## MoCoNi (P3m1), (11-20) surface, 3.9 Å film
TM results
work function: 4.33 eV

## Sc2RuCo (Fm-3m), (110) surface, 4.4 Å film
AM05 results
density of states within about 0.2 eV of the Fermi level: 1.563 states/eV per atom
spin polarisation near the Fermi level: -57.23 %
largest spin moment on one atom: 0.755 μB

## In$_{2}$S$_{3}$ (P2$_{1}$/m)
WC results
remark: doubtful: it includes the strain energy of another functional's geometry
energy of formation: -0.57 eV/atom
observed: In2S3 (I41/amd): formation enthalpy = -355.6 kJ/mol (298 K)

## Ru$_{2}$BaAs$_{2}$, (101)-oriented film, thickness: approx. 8 Å, indexing: ordered cell, substitution: Sb for outermost As
LDA results
density of states within about 0.2 eV of the Fermi level: 0.993 states/eV per atom

## Ni3V2O8 (Cmce)
PBEsol results
largest spin moment on one atom: 1.485 μB
observed: ordered moment = 2.28 μB (single crystal, for Ni, 0.1 K, single-crystal neutron diffraction)

## PtZr$_{2}$Si$_{2}$ (100) surface (P4/mbm), 9.5 Å thin film
HISS+SOC results
theoretical band gap: 0.00 eV

## Ga$_{2}$Ru$_{3}$Mg$_{3}$B (P31m), Si$_{Ga}$ center, substituted fraction x = 1/6
BEEF-vdW results
remark: doubtful: it includes the strain energy of another functional's geometry
substitution energy: -0.31 eV

## InSbCl6 (P312), neutral Cl vacancy, 24-atom cell
RS-DDH results
theoretical gap between filled and empty levels: 2.193 eV
net spin moment of the cell: 1 μB
largest spin moment on one atom: 0.265 μB

## KScRu2O6 (Imm2), (100) surface, 11.3 Å film
r2SCAN results
density of states within about 0.2 eV of the Fermi level: 0.236 states/eV per atom
spin polarisation near the Fermi level: -95.85 %
largest spin moment on one atom: 1.223 μB

## CoRu$_{2}$ (P$\bar{6}$m2)
BLYP results
net moment: 0.36 μB/atom

## Sn$_{4}$In$_{3}$AgBa$_{2}$ (P$\bar{4}$m2), Ag$_{In}^{0}$ center (5-fold site), 30-atom supercell
r2SCAN+SOC results
density of states within about 0.4 eV of the Fermi level: 0.328 states/eV per atom

## IrBa$_{2}$O$_{4}$ (P4/mmm), Cl$_{O}$ center, substituted fraction x = 1/16
TASK results
remark: not the ground state
net spin moment of the cell: 11 μB
largest spin moment on one atom: 1.756 μB